First-principles data

Compound, Symmetry, Case, Functional, Remark, Result, measured
ZrTi2Cr2N5, R3m, -, SevenNet-l3i5 (machine-learned potential), -, formation energy -1.13 eV/atom, -
MgCu2VO4, P-6m2, -1.5% biaxial strain in the (0001) plane, DFT-PBE, doubtful, strain normal to the (0001) plane 1.745 %, -
Na2SO, P31m, -, DFT-PBE, doubtful, hole mass (harmonic mean over directions) 2.881 m_e, -
w-boron nitride, P63mc, -, PET-OMat-S (machine-learned potential), -, volume 6.0 Å³/atom, BN (F-43m): volume 5.91 Å³/atom (diffraction)
GaAl5P6, Cm, -, DFT (LDA), doubtful, electron effective mass 0.32 m_e, -
Hf2N2S, P-3m1, -, DFT-PBEsol, without LO-TO splitting, highest zone-center phonon 627 cm-1, -
Sn3SiO8, Cmmm, -, MACE-MPA-0 (machine-learned potential), -, formation energy -2.00 eV/atom, -
GeSi7, C2/m, -, DFT-r2SCAN, -, shortest distance from Ge to its first shell of neighbours 2.386 Å; longest distance from Ge to its first shell of neighbours 2.398 Å, -
InGa2P3, P3m1, at 8 GPa, GW (G0W0 from PBE), -, calculated band gap 1.86 eV, -
Ni2In-type MnNiGe, -, +1.5% uniaxial strain along [1-100], DFT-PBE, -, lattice constant a 4.125 Å; lattice constant c 5.252 Å; density 8.082 g/cm³; mean distance to the nearest neighbour 2.450 Å; shortest distance from Ge to its first shell of neighbours 2.363 Å; longest distance from Ge to its first shell of neighbours 2.739 Å, "unstrained MnNiGe (Ni2In type, P63/mmc): a = 4.066, c = 5.392 Å"
ordered Ba0.5Ca0.5TiO3, P4mm, -1.5% biaxial strain in the (001) plane, DFT-PBE, -, electron effective mass 0.76 m_e, -
Fe3PtNi8, Pmmm, "+3% biaxial strain in the (001) plane, other dimensions held", DFT-PBEsol, -, mean distance to the nearest neighbour 2.514 Å; shortest distance from Pt to its first shell of neighbours 2.581 Å; longest distance from Pt to its first shell of neighbours 2.609 Å, -
MoSiAs, P4/nmm, -, BLYP, -, density of states within about 0.2 eV of the Fermi level 0.643 states/eV per atom, -
stannite CZTSe, -, -, DFT (LDA), without LO-TO splitting, highest zone-center phonon 240 cm-1, "Cu2ZnSnSe4 (I-4): highest zone-centre phonon 236 cm⁻¹ (powder, Raman)"
ordered CuIn0.5Ga0.5O2, P-3m1, -2.4% biaxial strain in the (0001) plane, PBE+D4, -, calculated smallest direct gap 0.997 eV, -
Mg2SiO4, P-3m1, -3% biaxial strain in the (10-10) plane, PET-OMat-S+D3(BJ) (machine-learned potential), -, "energy relative to the unstrained cell 16.55 meV/atom; mean in-plane stress, positive in tension -8.621 GPa", -
copper monoselenide, P4/nmm, +0.8% uniaxial strain along [110], r²SCAN+rVV10, -, volume 18.9 Å³/atom, unstrained CuSe (P63/mmc): volume 19.31 Å³/atom (diffraction)
tungsten sulfoselenide, P-3m1, +2.4% uniaxial strain along [1-100], PBE+D3(BJ), -, volume 18.9 Å³/atom, -
hexagonal pentatantalum trisilicide, -, -, DFT-r2SCAN, doubtful: it includes the strain energy of another functional's geometry, formation energy -0.53 eV/atom, "Ta5Si3 (I4/mcm): formation enthalpy -419.2 kJ/mol (powder, Knudsen effusion or EMF measurements)"
ordered W0.5Mo0.5Se2, -, "free-standing 2D crystal, +2.4% uniaxial strain along a shortest lattice vector, other dimensions held", DFT (LDA), -, calculated smallest direct gap 1.460 eV, -
AlB3N2P2, P3m1, at 0.5 GPa, PBE+D3(BJ), -, volume 9.7 Å³/atom, -
rock-salt germanium monosulfide, Fm-3m, -, DFT (LDA), -, volume 18.5 Å³/atom, GeS (Pnma): volume 20.48 Å³/atom (diffraction)
Hf2Ti2AlN3, P63/mmc, +2% biaxial strain in the (0001) plane, DFT-r2SCAN, -, "density of states within about 0.4 eV of the Fermi level 0.292 states/eV per atom; mean in-plane stress, positive in tension 7.609 GPa", -
VCo2Al, Fm-3m, -, DFT-r2SCAN, -, density of states within about 0.2 eV of the Fermi level 0.309 states/eV per atom; mean Fermi velocity 3.203 10⁵ m/s; spin polarisation near the Fermi level 98.26 %; largest spin moment on one atom 1.123 μB, ordered moment 0.92 μB (for Co)